- Ti8Si (I4/mmm, no. 139): HSE06 (remark: doubtful: it includes the strain energy of another functional's geometry) ΔE_f -0.15 eV per atom
- GaSF, neutral S vacancy in a sheet, 48-atom cell: HSE06 (remark: doubtful) conduction band minimum below the vacuum level 4.10 eV
- MgCu4P2 (P42/mnm), (001) surface, 3.7 Å film: PBEsol work function 4.14 eV
- Ba3Nb4O12 (Im-3m, no. 229), neutral H at an interstitial site, 38 atoms per supercell: SOGGA (remark: doubtful: the k-mesh, or the interpolation on it, may be too coarse) DOS within ~0.4 eV of E_F 0.201 states/eV per atom
- cubic Hf3N4: r2SCAN0 calculated maximum bandgap in the neighbourhood of the Fermi energy 2.961 eV, calculated energy gap between occupied and unoccupied states 2.961 eV; vs experiment: band gap 2.05 eV (soft X-ray absorption and emission spectroscopy)
- CsRbK2Na4Se4 (I4mm, no. 107): optB88-vdW ΔE_f -1.32 eV per atom
- Mn2PtAl3 (P4/mmm, no. 123): HSE06 calculated bandgap 0.00 eV
- SrPt2As2 (P21/c): r2SCAN minimum interatomic distance 2.488 Å
- Pt3Al (I4/mcm, no. 140), Cu replacing Al, 1 of 8 replaced: r2SCAN+rVV10 DOS within ~0.4 eV of E_F 0.598 states/eV per atom
- hexagonal WSi2 (P6222, no. 180), Ti replacing Si, 1 of 18 replaced: r2SCAN+D3(BJ) substitution energy E_sub 0.25 eV
- Ti2ZrMoTe8 (P2/m, no. 10), 2D slab, 2-layer: r2SCAN+rVV10 (remark: not the ground state) DOS within ~0.2 eV of E_F 0.325 states/eV per atom, largest atomic spin magnetic moment 1.876 μ_B
- TiPt8, (100)-oriented film, ≈8-Å-thick layer: HSE06 DOS within ~0.2 eV of E_F 0.756 states/eV per atom
- Y2Sc6AlGaN10 (C2): SevenNet-l3i5 (machine-learned potential) (remark: doubtful: the cell and its end members may not have kept one structure) mixing energy relative to YSc3GaN5 and YSc3AlN5 in the Imm2 structure -4.905 meV/atom
- CaMnFeGe2(100) surface (I-4m2, no. 119), slab thickness = 3.9 Å: r2SCAN DOS within ~0.2 eV of E_F 0.464 states/eV per atom, spin polarization near the Fermi level 32.67 %, largest atomic spin magnetic moment 3.452 μ_B
- Ir3Zn2Ga(010) surface (Cmmm, no. 65), slab thickness = 19.1 Å: PBEsol calculated bandgap 0.00 eV
- ZrSnS2Se2 (C2/m, no. 12), 2D slab, 1-layer slab: HSE06+D3 cleavage energy E_cl 0.21 J m⁻²